Calculated properties

Crystal, Symmetry, Functional, Incompressibility [GPa], observed
In2O3, Pbca, r2SCAN+rVV10, 181, "bulk modulus 189 GPa (powder, synchrotron XRD in a diamond anvil cell)"
S2 W1, P31m, r2SCAN+D4, 51, S2 W1 (P63/mmc): bulk modulus 61 GPa